Task: estimate the the RPA on formation and cohesion (on PBEsol's orbitals) result for Be2NbN3 (space group Cc).
Answer: E_f (RPA) -0.97 eV/atom

Task: estimate the r2SCAN result for SrLaPtH5 (space group P-6m2).
Answer: calculated Eg^dir 1.69 eV

Q: What does r²SCAN+rVV10 give for Cs3Ge5H (space group P63/mmc)?
A: The crystal density is 3.83 g/cm³ and the cohesive energy (E_coh) is 2.89 eV/atom.

Q: What does r2SCAN give for CsAgCl2 (space group Cmme)?
A: The atomic volume is 32 Å3/atom.
As measured, CsAgCl2 (Cmcm) has a volume of 29.84 Å³/atom (diffraction).

Task: estimate the r2SCAN result for MgScS2 (space group R-3m).
Answer: atomic volume 18 Å3/atom

Task: estimate the r²SCAN+rVV10 result for BaPb3 (space group P6_3/mmc).
Answer: crystal density 9.40 g/cm³, formation energy ΔEcp relative to the most competing phases -15 meV atom⁻¹, cohesive energy (E_coh) 3.38 eV/atom and DOS at EF 0.42 per eV per atom
When BaPb3 (Mg3In type, R-3m) is measured, the density is 9.62 g/cm³ (single crystal, X-ray density, single-crystal X-ray diffraction).

Q: What does r²SCAN+U fit to orders, Monte Carlo give for RbCoF4 (space group P4/mmm)?
A: The Néel point from a spin-model fit to magnetic orders is 287 K.

Task: estimate the r2SCAN result for BaSrMg7Pt (space group P4mm).
Answer: atomic volume 28 Å3/atom

Q: What does HSE06 give for monoclinic Cu2SiS3?
A: The calculated Eg^dir is 2.48 eV.
As measured, it has a band gap of 2.56 eV (powder).

Q: What does r2SCAN give for EuSi(PO4)2 (space group P-4)?
A: The formation enthalpy is -2.6 eV/atom.

Q: What does PBE give for TaTe5 (space group Cmcm)?
A: The atomic volume is 35 Å3/atom.

Q: What does PBEsol give for Cu(NO3)2 (space group C2/c)?
A: The bandwidth of the frontier d states is 1.31 eV, the magnitude of the largest tight-binding hopping matrix element of the frontier d bands is 0.154 eV, the dimension of the network formed by the dominant hoppings tij is 2 and the spread of the on-site energies of the frontier d orbitals is 0.00 eV.

Q: What does HSE06 give for Rb2MgZnF6 (space group Fm-3m)?
A: The calculated Eg^dir is 8.25 eV.

Task: estimate the r2SCAN result for MgAl3 (space group Pm-3m) (nonmagnetic calculation).
Answer: formation enthalpy 0.0 eV/atom

Q: What does r2SCAN give for MgH(BH4) (space group I2_12_12_1)?
A: The atomic volume is 16 Å3/atom.

Task: estimate the r2SCAN result for Co8Ni3Cu3 (space group R-3m).
Answer: atomic volume 11 Å3/atom